Calculations on CH6ClN2NaO2 (Pmn21) with hybrid DFT (HSE06) yield a calculated band gap of 6.6 eV.

Calculations on Sr2YAlTe5 (Cmc21) with hybrid DFT (HSE06) yield a calculated band gap of 1.8 eV.

Calculations on KCu4(AsO4)3 (C2/c) with hybrid DFT (HSE06) yield a calculated band gap of 3.8 eV.

Calculations on the silver magnesium fluoride Ag2MgF4 (Cmmm) with hybrid DFT (HSE06) yield a calculated band gap of 2.9 eV.

With DFT (r2SCAN), we obtain for TiFeP (P-62m) a calculated band gap of 0.0 eV.

With hybrid DFT (HSE06), we obtain for Sr6As2PSe (P21/c) a calculated band gap of 0.0 eV.

With hybrid DFT (HSE06), we obtain for Tb2CBrCl (P3m1) (remark: 4f levels left out) a calculated band gap of 1.4 eV.

With r²SCAN+rVV10, we obtain for Rb2TcBr4F2 (C2/m) a calculated band gap of 1.9 eV.

With hybrid DFT (HSE06), we obtain for the magnesium chromium oxide MgCr2O4 (Cmcm) a calculated band gap of 4.4 eV. Experiment gives MgCr2O4 (Fd-3m) an optical gap of 1.95 eV (nanostructure, diffuse reflectance).

With hybrid DFT (HSE06), we obtain for the actinium copper manganese oxide Ac2CuMnO6 (C2/m) a calculated band gap of 1.1 eV.

With r²SCAN+rVV10, we obtain for the francium potassium copper arsenide FrK2Cu3As2 (R-3m) a calculated band gap of 1.2 eV.

Calculations on TlCaErBr6 (P-31c) with r²SCAN+rVV10 (remark: 4f levels left out) yield a calculated band gap of 4.1 eV.

Calculations on the lithium thallium indium chloride LiTl2InCl6 (Fm-3m) with hybrid DFT (HSE06) yield a calculated band gap of 4.4 eV.

With hybrid DFT (HSE06), we obtain for the rubidium indium sulfide RbIn5S8 (C2/m) a calculated band gap of 2.3 eV.

Calculations on the rubidium manganese oxide RbMn3O6 (C2/m) with r²SCAN+U yield a calculated band gap of 1.3 eV.

Calculations on the potassium uranium selenide K3USe4 (P2/c) with hybrid DFT (HSE06) yield a calculated band gap of 2.2 eV.

Calculations on ZnBeSi2N4 (I-4) with hybrid DFT (HSE06) yield a calculated band gap of 4.8 eV.

Calculations on the thallium gadolinium beryllium fluoride TlGdBeF6 (P21/m) with hybrid DFT (HSE06) yield a calculated band gap of 6.7 eV.

With DFT (r2SCAN), we obtain for Zr4SnAsN2 (P-6m2) a calculated band gap of 0.0 eV.

With hybrid DFT (HSE06), we obtain for Eu2SeBr2 (P-3m1) a calculated band gap of 1.9 eV.

With DFT (r2SCAN), we obtain for the nickel phosphide Ni2P (Pnma) a calculated band gap of 0.0 eV. In experiments on Ni2P (P-62m), the band gap is 0 eV (metallic, no gap).

Calculations on the copper chromium sulfide Cu2CrS4 (Imma) with DFT (r2SCAN) yield a calculated band gap of 0.0 eV.

Calculations on Ac4NiAl3O12 (I4/mmm) with hybrid DFT (HSE06) yield a calculated band gap of 2.0 eV.

Calculations on Ac3Be2CrO8 (P-3m1) with r²SCAN+U yield a calculated band gap of 3.8 eV.

With hybrid DFT (HSE06), we obtain for C4H6CdClN2O4P (P-1) a calculated band gap of 4.2 eV.

Calculations on SmMn(SeO3)2Cl (P-1) with hybrid DFT (HSE06) (remark: 4f levels left out) yield a calculated band gap of 4.8 eV.

With DFT (r2SCAN), we obtain for Sr2PdZnGa2 intermetallic (Ibam) a calculated band gap of 0.0 eV.

With hybrid DFT (HSE06), we obtain for C2H8NCl (P21/m) a calculated band gap of 7.1 eV.

Calculations on the thallium iron uranium selenide TlFeUSe3 (Cmcm) with r²SCAN+rVV10 yield a calculated band gap of 0.0 eV.

Calculations on RbTmSiSe4 (P21/m) with hybrid DFT (HSE06) (remark: 4f levels left out) yield a calculated band gap of 2.8 eV.

Calculations on the samarium gold antimonide Sm3Au3Sb4 (I-43d) with r²SCAN+rVV10 (remark: 4f levels left out) yield a calculated band gap of 0.7 eV.

Calculations on the potassium thallium mercury selenide KTlHgSe2 (Pccm) with hybrid DFT (HSE06) yield a calculated band gap of 2.2 eV.